First-principles data

Formula & Space group & Case & Method & Volume [Å³/atom] & measured \\
\hline
rhombohedral Sc7AlC6 & R3 & - & r²SCAN+rVV10 & 13.1 & - \\
orthorhombic MnFeB & Fmmm & non-spin-polarized & r2SCAN & 8.4 & - \\
BiHgS2Cl & C2/m & - & vdW-DF3-opt2 & 26.7 & - \\
orthorhombic K2TlAg3S3 & Cmcm & - & r²SCAN+rVV10 & 25.6 & - \\
orthorhombic BaCaLu2O5 & Cmcm & - & HSE06 & 14.9 & - \\
hexagonal Li3ScO3 & P63/mcm & - & r2SCAN & 11.3 & - \\
monoclinic SnBr2 & C2/c & - & r2SCAN & 42.2 & - \\
Na5TlO3 & P3m1 & - & HSE06 & 16.7 & - \\
orthorhombic Li12O5(O2) & Pmmm & - & r2SCAN & 8.3 & - \\
HfGeTe & P4/nmm & - & r2SCAN & 23.7 & volume 21.22 Å³/atom (diffraction) \\
tetragonal Sr2HgWO6 & I4/m & - & r²SCAN+rVV10 & 13.9 & - \\
B2 ScIr & Pm-3m & - & r2SCAN & 16.6 & volume 16.48 Å³/atom (diffraction) \\
trigonal CaMn2As2 & P-3m1 & - & PBE & 20.8 & - \\
monoclinic Na2BiSb & P21/c & - & r²SCAN+rVV10 & 30.2 & - \\
hexagonal AcZnGe & P-6m2 & - & r²SCAN+rVV10 & 24.9 & - \\
orthorhombic VP2S6 & Fdd2 & - & r²SCAN+rVV10 & 20.3 & - \\
scotlandite (PbSO3) & - & - & r²SCANh & 14.7 & volume 14.77 Å³/atom (diffraction) \\
rhombohedral K2MnVCl6 & R-3 & - & r²SCAN+U & 24.7 & - \\
Th3P4-type Pa3As4 & - & non-spin-polarized & r2SCAN & 22.4 & - \\
rhombohedral Cs2LiInCl6 & R-3m & - & r²SCAN+rVV10 & 27.3 & volume 28.02 Å³/atom (diffraction) \\
rhombohedral Re5Os3Pd4 & R3m & - & r2SCAN & 14.6 & - \\
tetragonal Mn4PdTe4 & I-42m & - & r²SCAN+rVV10 & 25.6 & - \\
Be2NiSiS4 & Pmn21 & - & PBE & 15.4 & - \\
LiTbO2 & C2/m & - & r2SCAN & 13.0 & - \\